Computed values

Bi4Ti3O12 (C2/m) by r2SCAN => compression modulus 91 GPa
Zn3Pt4Ca2 (Cmce) by r2SCAN => compression modulus 121 GPa
TaCa5N5 (Pbcm) by r2SCAN => compression modulus 94 GPa
K2PdO6H6 (R-3) by r2SCAN => compression modulus 39 GPa
Y3MnGa12 (P4/mmm) by r2SCAN => compression modulus 71 GPa
ScYBa2O5 (Cmc21) by r2SCAN => compression modulus 73 GPa
In7Te10 (R32) by r2SCAN+rVV10 => compression modulus 20 GPa
CaO2H2 (C2/c) by r2SCAN => compression modulus 56 GPa; vs measured: CaO2H2 (P-3m1): bulk modulus 31.6 GPa (single crystal, Brillouin scattering)
V2HgO6 (Pbca) by r2SCAN => compression modulus 103 GPa
WFe2Pt3 (P4/mmm) by r2SCAN => compression modulus 242 GPa
BaW2TeO9 (P21) by r2SCAN => compression modulus 64 GPa
Ca3Pd2Au (Cmmm) by r2SCAN => compression modulus 60 GPa
NiFeGe (P63/mmc) by r2SCAN => compression modulus 170 GPa
YAu2GaAl (P4/nmm) by r2SCAN => compression modulus 113 GPa
SnAl4Zn3Ba2 (P-4m2) by r2SCAN => compression modulus 52 GPa
WNi2Pt (I-4m2) by r2SCAN => compression modulus 287 GPa